Hg2 Mg1 Te4 Zn1 (No. 160) by DFT-LDA → hole effective mass (harmonic mean over directions) 0.087 m₀
Ca1 Pt2 Sc1 Ta1 (No. 119) by DFT (PBEsol) → theoretical E_g 0.00 eV
Ni5 Pt1 (No. 187) by r2SCAN meta-GGA → net magnetization 0.67 μB/atom
Ca1 Te4 Zn3 (No. 6) by MACE-MPA-0 (machine-learned potential) → mean atomic volume 33.3 Å³/atom
Fe10 Hf1 Ti1 (No. 12) by r2SCAN meta-GGA (remark: doubtful) → density 8.602 g/cm3, nearest-neighbor distance averaged over all atoms 2.479 Å, unit-cell edge length a 8.279 Å, lattice constant b 8.126 Å, c lattice constant 4.955 Å, lattice angle β of the conventional cell 114.6 degrees
Nb3 Ta1 (No. 10) by DFT (PBEsol) → electrical resistivity at 300 K 18.8 μΩ-cm
Ag2 O3 (No. 43) by HSE06 hybrid DFT → theoretical direct band gap 2.124 eV
Ca1 Cu2 Ge1 Ti1 (No. 119), in the CaTiIr2Ge lattice by DFT (PBEsol) (remark: doubtful) → electrical resistivity at 300 K 90.5 μΩ-cm
B1 In1 Sb2 (No. 115), +2% uniaxial strain parallel to [100] by HSE12s → theoretical E_g 0.00 eV
Al3 In1 Sb4 (No. 121), (100) biaxial strain, ε = -1% by DFT (PBEsol) → theoretical direct band gap 1.029 eV
Au1 Ge1 Rh2 (No. 123) by HSE06 hybrid DFT → enthalpy of formation -0.19 eV/atom
C4 Hf1 Mo1 Ti2 (No. 10) by DFT (PBEsol) → D(E) averaged from about 0.2 eV below to about 0.2 eV above E_F 0.361 states/eV per atom, Hill-averaged shear modulus G_H 204.2 GPa, Young's modulus (Voigt–Reuss–Hill average) 494.2 GPa, ν (Hill average) 0.210, polycrystalline P-wave velocity 8.193 km/s, v_t (polycrystal) 4.964 km/s
body-centered cubic Ta, +2.4% uniaxial strain parallel to [111] by AM05+SOC → D(E) averaged from about 0.2 eV below to about 0.2 eV above E_F 1.402 states/eV per atom, mean carrier speed at the Fermi energy 5.743 10⁵ m/s, energy difference ΔE with respect to the unstrained lattice 5.685 meV atom⁻¹, longitudinal stress in uniaxial tension (+) or compression (−) 4.523 GPa
Ba1 Si1 (No. 63) by WC (remark: doubtful: it includes the strain energy of another functional's geometry) → enthalpy of formation -0.48 eV/atom [lab value: formation enthalpy -100.2 kJ/mol (powder, Knudsen effusion vapour pressures)]
Al5 As3 In1 Sb3 (No. 156) by DFT (PBEsol) → elastic constant C13 32.26 GPa, elastic constant C33 114.3 GPa, elastic constant C44 27.51 GPa, ν (Hill average) 0.275, Vickers hardness H_V from an empirical formula 4.704 GPa, polycrystalline P-wave velocity 4.810 km/s
Ag2 Au2 Ba1 Ca1 (No. 164) by HSE06 hybrid DFT (remark: without LO-TO splitting) → top zone-centre optical mode 170 cm-1
S1 Se1 Sr6 Te4 (No. 12) by r2SCAN meta-GGA → mean atomic volume 34.7 Å³/atom
Rb2PbCl6 (P-3m1) by optB86b-vdW → conduction-band effective mass 0.47 m₀
Hg1 Se1 Te3 Zn3 (No. 38) by Stillinger-Weber (force field) → lowest zone-centre optic mode frequency (negative when imaginary) 54.43 cm-1
Al1 Au1 Ba2 (No. 38) by r2SCAN meta-GGA → enthalpy of formation -0.50 eV/atom
Ge2 Hf2 Nb1 Ti1 (No. 115) by PET-OMat-S (machine-learned potential) → mean atomic volume 18.1 Å³/atom
Al1 Fe8 Ga2 Zn1 (No. 2) by HSEsol → net magnetization 1.72 μB/atom
Sc2Y3AlN6 (Cmmm) by EV93 → hole effective mass (harmonic mean over directions) 0.387 m₀
Ag1 Cs1 O4 Os1 (No. 82) by r2SCAN meta-GGA (remark: doubtful) → mean high-frequency relative permittivity 3.514, n_∞ (orientational average) 1.875
Co1 Ga1 Pd1 Ti1 (No. 216) by r2SCAN meta-GGA → mean atomic volume 13.9 Å³/atom
Al1 Ga1 In2 O6 (No. 187) by DFT (PBEsol) → Hill-averaged shear modulus G_H 83.31 GPa, Young's modulus (Voigt–Reuss–Hill average) 218.3 GPa, elastic constant C11 289.4 GPa, elastic constant C12 152.6 GPa, elastic constant C13 136.0 GPa
Al1 As1 In1 P1 (No. 160) by r2SCAN meta-GGA → mean atomic volume 24.2 Å³/atom
zircon-type HfSiO4, (001) biaxial strain, ε = -3% by OFR2 → energy difference ΔE with respect to the unstrained lattice 27.91 meV atom⁻¹, mean in-plane normal stress in the tension-positive convention -14.55 GPa
1T-HfS2 by rev-vdW-DF2 → theoretical E_g 0.92 eV [lab value: band gap 2.01 eV (CdI2-type layered hexagonal, single crystal, 300 K, optical absorption)]
Mg1 O8 Sb4 (No. 2) by HSE06 hybrid DFT → enthalpy of formation -1.33 eV/atom
Br1 K2 Na1 O1 (No. 123) by MACE-MPA-0 (machine-learned potential) → lowest zone-centre optic mode frequency (negative when imaginary) 58.75 cm-1
SrBaNI (P63mc) by PET-OMAD-S (machine-learned potential) → lowest zone-centre optic mode frequency (negative when imaginary) 30.02 cm-1, directionally averaged lattice thermal conductivity κ_L at room temperature 1.422 W m⁻¹ K⁻¹, phonon thermal conductivity κ_ph in the plane normal to c at room temperature 1.690 W m⁻¹ K⁻¹, lattice thermal conductivity κ_L along c at room temperature 0.887 W m⁻¹ K⁻¹, lattice thermal conductivity (κ_xx + κ_yy + κ_zz)/3 at room temperature with one isotope per element 1.423 W m⁻¹ K⁻¹